crystal & symmetry & system & measured & theory & result \\
\hline
wurtzite copper monoiodide & - & substitutional selenium on the iodine site (SeI), 1/18 substitution & - & PBE & lattice parameter a 4.264 Å; c-axis length 7.029 Å; avg. dopant–NN distance (4 neighbors) 2.351 Å; volumetric strain based on volume per atom -1.472 % \\
A15 trivanadium silicide & #223 & - & a = 4.72 Å (A15, with 1.3% Fe, Mn), density 5.67 g/cm³ (X-ray) & r²SCAN & lattice parameter a 4.682 Å; calculated density 5.853 g/cm³; average nearest-neighbor distance 2.410 Å; average distance between V and its 14 nearest neighbours 2.721 Å \\
B20 cobalt monogermanide & - & - & a = 4.631 Å (cubic B20 (FeSi type), powder, earlier published value); CoGe (Ni3Sn4 type, C2/m): density 8.24 g/cm³ (pycnometric) & PBE & lattice parameter a 4.639 Å; calculated density 8.755 g/cm³; average nearest-neighbor distance 2.382 Å; minimum interatomic distance 2.382 Å \\
In8N7As & Cm & - & - & PBE & lattice parameter a 24.84 Å; cell length b 3.626 Å; c-axis length 6.400 Å; cell angle beta (conventional cell) 104.8 ° \\
TiNbAlC & P-3m1 & N substituting for C (next to 6 Nb), 12.5% N & - & r²SCAN & lattice parameter a 3.073 Å; c-axis length 13.86 Å; avg. dopant–NN distance (6 neighbors) 2.173 Å; volumetric strain based on volume per atom -0.478 % \\
Ti5SiN8 & #82 & - & - & r²SCAN & lattice parameter a 7.012 Å; c-axis length 6.916 Å \\
Mo2WS3Se3 & #8 & - & - & PBE+D3(BJ) & lattice parameter a 12.54 Å; cell length b 3.216 Å; c-axis length 9.695 Å; calculated density 7.060 g/cm³; average nearest-neighbor distance 2.443 Å; cell angle beta (conventional cell) 121.5 ° \\
intermetallic EuSn3 & #123 & - & - & PBEsol & lattice parameter a 4.684 Å; c-axis length 4.675 Å \\
ordered Cd0.5Hg0.5Se & #31 & substitutional aluminum on the mercury site (AlHg), 12.5% Al-doped & - & PBE & lattice parameter a 4.419 Å; cell length b 8.746 Å; c-axis length 6.212 Å; avg. dopant–NN distance (4 neighbors) 2.457 Å; volumetric strain based on volume per atom -0.684 % \\
dizirconium silicide (Zr2Si) & #140 & - & a = 6.609, c = 5.298 Å (C16) & PBEsol & lattice parameter a 6.557 Å; c-axis length 5.268 Å \\
titanous chloride (TiCl3) & - & 2D sheet & - & PBE & lattice parameter a 6.135 Å; geometric thickness (center to center of the outermost atoms) 2.804 Å \\
Sc2In3AlN6 (scandium indium aluminum nitride) & #156 & - & - & PBEsol & lattice parameter a 3.181 Å; c-axis length 15.55 Å \\
manganese monoselenide (MnSe) & #166 & substitutional iron on the manganese site (FeMn), 1/14 substitution & - & PBE & lattice parameter a 3.809 Å; c-axis length 9.315 Å; avg. dopant–NN distance (6 neighbors) 2.651 Å; volumetric strain based on volume per atom -0.727 % \\
Ti3Se4 (titanium selenide) & #176 & - & - & PBE & lattice parameter a 9.921 Å; c-axis length 3.567 Å; calculated density 5.018 g/cm³; average nearest-neighbor distance 2.564 Å; minimum interatomic distance 2.556 Å \\
ordered Cd0.25Zn0.75S & #38 & - & - & PBEsol & lattice parameter a 3.874 Å; cell length b 9.287 Å; c-axis length 9.591 Å; calculated density 4.204 g/cm³; average nearest-neighbor distance 2.333 Å; minimum interatomic distance 2.310 Å \\
zincblende aluminium arsenide & #216 & substitutional phosphorus on the arsenic site (PAs), 1/16 substitution & - & PBE & lattice parameter a 5.719 Å; avg. dopant–NN distance (4 neighbors) 2.408 Å; volumetric strain based on volume per atom -0.771 % \\